Computed values

crystal  symmetry  system  theory  remark  result  measured
tetragonal MgZnSSe  P4/mmm  -  GGA-PBEsol  -  heat of formation -0.9 eV per atom  -
monoclinic In<sub>4</sub>GaAlP<sub>6</sub>  Cm  -  GGA-PBEsol  -  hole effective mass (harmonic mean over directions) 0.174 m_e  -
α-tin  -  -  PET-OMat-S (machine-learned potential)  -  volume 37 Å³ per atom  volume = 34.19 Å³/atom (diffraction)
trigonal Fe<sub>2</sub>Mn  P-3m1  -  LDA  not the ground state  theoretical energy gap 0.0 eV  -
FeNi2  I4/mmm  +1.6% biaxial strain in the (001) plane  SevenNet-0 (machine-learned potential)  -  volume 11 Å³ per atom  -
trigonal Na<sub>2</sub>BaMgPNO<sub>8</sub>  P3  uniaxial [11-20] strain of +3.6%  WC  -  theoretical energy gap 4.2 eV  -
hexagonal potassium antimonide  P6<sub>3</sub>/mmc  -  PET-OMAD-S (machine-learned potential)  -  bulk modulus 12 GPa  -
monoclinic Pb<sub>2</sub>OF<sub>5</sub>  C2/m  in the Sn<sub>2</sub>OF<sub>5</sub> lattice  GGA-PBE  -  theoretical energy gap 1.0 eV  -
hexagonal LuAP  P6<sub>3</sub>/mmc  -  SevenNet-l3i5 (machine-learned potential)  -  heat of formation -3.3 eV per atom  -
weberite-type Gd<sub>3</sub>NbO<sub>7</sub>  C222<sub>1</sub>  -  PBE+U  -  lattice parameter along the a axis 7.718 angstrom; lattice parameter b 10.72 angstrom; c-axis length 7.588 angstrom  -
cubic ordered Ge<sub>0.125</sub>Si<sub>0.875</sub>  P-43m  -  Tersoff (force field)  -  energy per atom referenced to the P1 structure -0.20 meV atom⁻¹  -
ScZnTlC2  P-4m2  -  WC  doubtful  density of states within about 0.2 eV of the Fermi energy 0.242 states/eV per atom  -
zincite (zinc(II) oxide)  -  -  GLLB-SC  -  theoretical min. direct gap 2.330 eV  band gap = 3.2 eV (bulk)
rhombohedral NbSSe  R3m  +1.6% equibiaxial strain in (0001), other strain components zero  PBE+D3(BJ)  -  density of states within about 0.2 eV of the Fermi energy 0.938 states/eV per atom; avg. Fermi velocity v<sub>F</sub> 2.193 10⁵ m/s; ΔE vs. the undeformed cell 6.439 meV atom⁻¹; mean biaxial stress (tension positive) 3.347 GPa  -
hexagonal Co<sub>4</sub>MgGe  P-6m2  at p = 10 GPa  LDA  -  density of states within about 0.2 eV of the Fermi energy 1.586 states/eV per atom; spin polarisation in the vicinity of the Fermi level -57.76 %; maximum spin magnetic moment on a single atom 1.095 μ_B  -
orthorhombic TaMo<sub>3</sub>Se<sub>8</sub>  Imm2  +1% equibiaxial strain in (010), other strain components zero  GFN1-xTB (tight binding)  -  density of states within about 0.4 eV of the Fermi energy 0.312 states/eV per atom; ΔE vs. the undeformed cell 2.036 meV atom⁻¹; mean biaxial stress (tension positive) 1.599 GPa  -